| crystal | space group | case | functional | remark | result | measured |
|---|---|---|---|---|---|---|
| Lu4MgHgS8 | F-43m, no. 216 | - | GGA-PBEsol | - | atomic volume 23.3 Å^3/atom | - |
| Li4Zn4As3P | P-43m | - | GGA-PBE | - | enthalpy of formation -0.53 eV atom⁻¹ | - |
| Co4HfZrGe4 | Cmmm, no. 65 | - | WC | - | N(E) within ~0.4 eV of EF 0.721 states/eV per atom | - |
| CoAg | R-3m | (10-10) surface, 3.9 Å film | GGA-PBE | - | N(E) within ~0.2 eV of EF 1.627 states/eV per atom; spin polarisation in the vicinity of the Fermi level -80.34 %; largest local magnetic moment (spin contribution) 1.932 Bohr magnetons | - |
| Li2H4O2BrCl | P21/m, no. 11 | - | GGA-PBEsol | - | Voigt–Reuss–Hill shear modulus 16.11 GPa; Young's modulus E in the Hill approximation 40.66 GPa; Γ-point frequency of the computational cell's topmost phonon branch 3326 cm^-1; excess enthalpy over a mechanical mixture of Cmcm LiH2OCl and Cmcm LiH2OBr 3.552 meV per atom; Voigt-Reuss-Hill Poisson ratio ν_VRH 0.262; longitudinal sound velocity vl (polycrystalline) 4.574 km s⁻¹ | - |
| delafossite PtCoO2 | - | - | GGA-PBE | - | cell parameter a 2.853 Å; lattice parameter c 17.91 Å | a = 2.82, c = 17.8 Å (delafossite) |
| MnIn2O4 | I41/amd, no. 141 | - | GGA-PBE | - | computed maximum gap around the Fermi energy 0.205 eV; computed highest occupied to lowest unoccupied eigenvalue gap 0.205 eV | - |
| rock-salt NaCl | Fm-3m | - | DFT-LDA | - | atomic volume 20.6 Å^3/atom | volume = 22.43 Å³/atom (298 K, diffraction) |
| LiSbTiSnO6 | R3, no. 146 | - | GGA-PBE | doubtful: the cell and its end members may not have kept one structure | excess enthalpy over a mechanical mixture of R3 LiSbSn2O6 and R3 LiSbTi2O6 20.00 meV per atom | - |
| tantalum(III) nitride (TaN) | P63/mmc, no. 194 | (10-10)-oriented surface, 7.6 Å thick layer | PET-OMAD-S (machine-learned potential) | - | E_surf 2.06 J m-2 | - |
| SnPtSe4 | C2/m, no. 12 | freestanding sheet, layer count 1 | PBE+D3(BJ) | - | valence band maximum below the vacuum level 5.42 eV | - |
| ordered W0.5Mo0.5Se2 | P-6m2, no. 187 | bismuth at the molybdenum position (BiMo), 1 in every 4 substituted | GFN1-xTB (tight binding) | doubtful: it relaxed to a cell whose proportions differ from the given one's by over 8% | computed highest occupied to lowest unoccupied eigenvalue gap 0.000 eV | - |
| PtNi3 | - | (111) film, about 8 Å thick, with Al for the outermost Pt | GGA-PBE | - | average nearest-neighbor distance 2.520 Å; z_max − z_min of the atomic positions 6.314 Å; shortest interatomic distance between a substituted site and the remainder of the film 2.568 Å | - |
| (110)-oriented YSc2N3 surface | I4/mmm, no. 139 | 9.3 Å thick layer | RPBE | - | electron affinity χ 2.66 eV | - |
| W3MoSi8 | Immm | - | vdW-DF-cx | - | computed bandgap energy 0.00 eV | - |
| SnSb2Te4 | - | copper at the tin position (CuSn) in a sheet, 1 in every 4 substituted | GGA-PBEsol | - | work function φ 4.87 eV | - |